Formula, Symmetry, measured, Theory, Volume [Å³ per atom]
SnRh₄Ba₂Sb₃, P4̄m2, -, DFT-r2SCAN, 23
In₅Pt₂Sr, Immm, -, DFT-r2SCAN, 24
LaMgCuZn, F-43m, -, DFT-r2SCAN, 21
Co₆Hf₂B, P4/mmm, -, DFT-r2SCAN, 12
Hg₂Rb₂TeO₆, C2/m, -, DFT-r2SCAN, 18
La₈N₅, C2/m, -, DFT-r2SCAN, 23
SnZnCa, P6₃/mmc, SnZnCa (P63mc): volume = 23.86 Å³/atom (diffraction), DFT-r2SCAN, 25
RhRu₂Zr₃, P4/mmm, -, DFT-r2SCAN, 17
CuRh₃Sc₄, P4/mmm, -, DFT-r2SCAN, 17
ordered Cs₀.₅Rb₀.₅TlI₄, I4̄, -, r2SCAN+rVV10, 48
IrRu₅V₂, Amm2, -, DFT-r2SCAN, 14
Pd₁₃Ni₂, P1̄, -, DFT-r2SCAN, 15